Calculated properties

When ZrPtSn (space group F-43m) (-3% uniaxial strain along [001]) is calculated with LDA, the computed smallest direct gap is 1.471 eV. When SrZnGeS4 (space group I-4) is calculated with mBEEF, the formation energy is -1.15 eV/atom. When MgAgBr<sub>3</sub> (space group R-3) is calculated with mTASK, the hole mass (harmonic mean over directions) is 1.747 m_e. When ScHfGa<sub>6</sub> (space group P4/mmm) is calculated with r2SCAN, the resistivity from phonons at 300 K (in the basal plane) is 13.11 μΩ cm, the resistivity from phonons at 300 K (along c) is 12.27 μΩ cm, the electron-phonon coupling constant λ is 0.402 and the electrons' mean free path at 300 K is 10.82 nm. We ran PBEsol on Ag<sub>3</sub>CuPd<sub>2</sub>Sn<sub>2</sub> (space group Amm2) and found that its bulk modulus is 129 GPa. When beta-Si<sub>3</sub>N<sub>4</sub> (-2% uniaxial strain along [0001]) is calculated with PBEsol, the lowest optical phonon at the zone centre (negative if imaginary) is 177.8 cm⁻¹, the mean lattice thermal conductivity at 300 K is 153.6 W/(m K), the lattice thermal conductivity across the c axis at 300 K is 103.4 W/(m K), the lattice thermal conductivity along the c axis at 300 K is 254.2 W/(m K) and the mean lattice thermal conductivity at 300 K with a single isotope of each element is 160.1 W/(m K). Experiment gives unstrained Si3N4 (P63/m) a thermal conductivity of 30 W/(m K) (ceramic, hot-pressed, average of commercial grades) and a thermal conductivity of 69 W/(m K) (in the basal plane, 300 K). Experiment gives unstrained Si3N4 (β, P63/m) a thermal conductivity of 180 W/(m K) (single crystal, along c, single grain within a sintered ceramic, thermoreflectance microscopy). We ran PBEsol on ordered InTe<sub>0.5</sub>S<sub>2.5</sub> (space group P1) and found that its shear modulus (Hill average) is 9.81 GPa, its Young's modulus (Hill average) is 25.12 GPa, its Poisson's ratio (Hill average) is 0.281, its longitudinal speed of sound in a polycrystal is 2.878 km/s, its transverse speed of sound in a polycrystal is 1.589 km/s and its elastic Debye temperature is 174.3 K. When Cu<sub>2</sub>PbSeTe<sub>2</sub> (space group Cmc2<sub>1</sub>) is calculated with LDA, the density of states within about 0.4 eV of the Fermi level is 0.649 states/eV per atom.